Calculated properties

* NaBrF2 in R-3m: DFT (PBEsol) volume 18.2 Å³ per atom
* Pt8Sn in I4/mmm, -0.8% biaxial strain in the (110) plane: DFT (r2SCAN) volume 15.7 Å³ per atom
* MgSr2Te3 in P-3m1: DFT (PBEsol) volume 32.5 Å³ per atom
* PbFe7 in I4/mmm: hybrid DFT (HSE06) (remark: doubtful: it relaxed to a cell whose proportions differ from the given one's by over 8%) volume 14.0 Å³ per atom
* Zn2Pb3STe4 in R3m, at 1.5 GPa: DFT (r2SCAN) volume 28.9 Å³ per atom
* triclinic magnesium pyrovanadate, +3% biaxial strain in the (001) plane: PET-OMAD-S (machine-learned potential) volume 12.5 Å³ per atom [experiment: unstrained Mg2V2O7 (P-1): volume 12.13 Å³/atom (diffraction)]
* Al5C3N in P63mc: DFT (PBEsol) volume 11.3 Å³ per atom [experiment: volume 11.22 Å³/atom (diffraction)]
* Li7Zn in Fm-3m: rVV10 volume 17.8 Å³ per atom
* Mg3Hg5S8 in R3m: DFT (PBEsol) volume 24.3 Å³ per atom
* CoSeCl in C2/m: r2SCAN+rVV10 volume 18.8 Å³ per atom
* Ti3Fe2Pd in P4/mmm: DFT (r2SCAN) volume 13.7 Å³ per atom
* Pd2MoTi3 in P-3m1: DFT (PBEsol) volume 15.2 Å³ per atom
* VMgN2 in R-3m, spins alternating (11-20) planes: DFT (r2SCAN) volume 9.1 Å³ per atom
* Sn4Ni8CaSr in I422, +2.4% biaxial strain in the (110) plane: DFT (r2SCAN) volume 16.9 Å³ per atom
* Hf4Si5Ge3 in Cm: hybrid DFT (HSE06) volume 16.8 Å³ per atom
* TlKO in C2/m: WC volume 23.3 Å³ per atom [experiment: volume 23.41 Å³/atom (diffraction)]
* TaW3Se8 in Pmm2, +1.6% biaxial strain in the (010) plane: r2SCAN+D3(BJ) volume 21.4 Å³ per atom
* Ga4Nb3 in Immm: DFT (PBEsol) volume 16.1 Å³ per atom
* IrMoNb2 in Fm-3m: DFT (r2SCAN) volume 16.3 Å³ per atom
* NaFeF3 (sodium iron trifluoride) in Cmcm, +2% uniaxial strain along [010]: DFT (LDA) volume 10.8 Å³ per atom [experiment: unstrained NaFeF3 (Cmcm): volume 11.95 Å³/atom (300 K, diffraction)]
* UNCl in P4/nmm, +1% uniaxial strain along [001]: DFT (PBEsol) volume 17.0 Å³ per atom [experiment: unstrained UNCl (P4/nmm): volume 17.97 Å³/atom (diffraction)]
* Ti6TaAl5 in Cmmm: EAM (force field) volume 18.1 Å³ per atom
* NiIr8 in I4/mmm, -1% biaxial strain in the (110) plane: DFT (PBEsol) volume 13.6 Å³ per atom
* B3AlSb4 in Amm2: DFT (PBEsol) volume 20.7 Å³ per atom